compound & space group & case & theory & remark & result & observed \\
\hline
Pd$_3$ZnY$_2$ & R$\bar{3}$m & - & HSE06 & without LO-TO splitting & highest phonon wavenumber at q = 0 (without LO–TO splitting) 249 cm^-1 & - \\
ordered BaZn$_2$AlSi$_{0.5}$Ge$_{0.5}$ & Amm2 & under uniaxial strain of -2.25% in the [001] direction & PET-MAD-S 1.6 (machine-learned potential) & without LO-TO splitting & highest phonon wavenumber at q = 0 (without LO–TO splitting) 349 cm^-1 & - \\
Ga$_3$Ti$_4$Si$_5$ & Cm & - & PBEsol & - & K$_0$ 131 GPa & - \\
SnInSb$_2$ & Cmmm & keeping the AuSnSb$_2$ lattice & LDA & - & mean density of states in a window of roughly ±0.2 eV centred on E$_F$ 0.539 states/eV per atom & - \\
SnGaMg$_5$ & P4/mmm & - & PET-OMAD-S (machine-learned potential) & - & ΔE$_f$ -0.1 eV per atom & - \\
Ta$_2$ZrVGe$_2$ & I4mm & - & r2SCAN & - & volume 17 Å³/atom & - \\
α-dilithium oxide & - & under uniaxial strain of +3% in the [001] direction & PBEsol+D3(BJ) & without LO-TO splitting & highest phonon wavenumber at q = 0 (without LO–TO splitting) 580 cm^-1 & unstrained Li2O (antifluorite, Fm-3m): highest zone-centre phonon = 520 cm⁻¹ (powder, Raman spectroscopy) \\
Sc4Pt4Bi3Sb & P-43m & - & PBEsol & - & ΔE$_f$ -1.0 eV per atom & - \\